How well do first-principles methods describe lillianite (Pb3Bi2S6)?

Volume. Calculations give 26.47 Å³/atom with optB88-vdW, 26 Å³/atom with r²SCAN+D4, 25.21 Å³/atom with revPBE+D3, 25.94 Å³/atom with optB86b-vdW, 26.28 Å³/atom with r2SCAN, 25.76 Å³/atom with r²SCAN+rVV10, 24.61 Å³/atom with LDA, 25.3 Å³/atom with PBEsol, 26.72 Å³/atom with PBE, 29.04 Å³/atom with vdW-DF2, 26.11 Å³/atom with SCAN, 25.22 Å³/atom with HSEsol, 26.99 Å³/atom with rVV10 and 25.52 Å³/atom with OFR2. Measurements give 25.89 Å³/atom (diffraction).